Computed values

compound; symmetry; system; method; volume [Å³ per atom]; measured
Co2Cu2Ag; R3m; -; PET-OMat-S (machine-learned potential); 12.7; -
InMn2AgTe4; I-42m; -; MACE-MPA-0 (machine-learned potential); 33.7; -
ScY2AsN4; Pmm2; -; GGA-PBE; 15.6; -
CSi4; C2/m; -; PET-OMat-S (machine-learned potential); 16.0; -
ZnMgO2; P3m1; -; PBE+D3(BJ); 12.0; -
TiSi2O6; C222; at 3 GPa; r2SCAN+D3(BJ)-ATM; 15.1; -
Zn2AuMn3; Cmmm; uniaxial strain ∥ [001]: +1.6%; MACE-MPA-0 (machine-learned potential); 14.7; -
β-zirconium monosilicide; -; under biaxial strain of -0.75% in the (010) plane; LDA; 16.7; unstrained ZrSi (Cmcm): volume = 17.49 Å³/atom (diffraction)
V4Ni4GeSi3; Pm; -; GGA-PBEsol; 12.1; -
PbGeSb2TeSe4; Cm; -; r²SCAN; 30.1; -
hexagonal close-packed lanthanum; -; under biaxial strain of +1.6% in the (0001) plane; LDA; 33.2; unstrained La (Fm-3m): volume = 37.03 Å³/atom (diffraction)
Mo2SSe3; P3m1; under biaxial strain of +1.5% in the (0001) plane; SevenNet-0+D3(BJ) (machine-learned potential); 19.7; -
TaGeSi; I4mm; -1% uniaxial strain along [110]; GGA-PBEsol; 15.0; -
CuCoSi2; Pmn2_1; under biaxial strain of -1.5% in the (100) plane; GGA-PBE; 12.4; -
AlCr3N; Pm-3m; -; MACE-MPA-0 (machine-learned potential); 11.3; -
AuPdCoFe; Pmmm; -; GGA-PBEsol; 13.7; -
Nb2LiNaO6; R3; -; BLYP; 12.2; -
Tl2FeF8; P2_1/c; -; PBE+U; 15.3; -
Pb2HfSnO6; P4/mmm; -; MACE-MPA-0 (machine-learned potential); 14.1; -
CuPt; P3m1; under biaxial strain of +0.75% in the (0001) plane; CHGNet 0.3.0 (machine-learned potential); 14.1; -
Zn5Cd3S8; P3m1; uniaxial strain ∥ [1-100]: +3%; Stillinger-Weber (force field); 21.8; -
R8 germanium; -; -; LDA; 19.8; Ge (Fd-3m): volume = 22.64 Å³/atom (298 K, diffraction)
Pb3MgSnS5; I4mm; -; LDA; 23.1; -
1T-SnSSe; -; -; rev-vdW-DF2; 25.1; -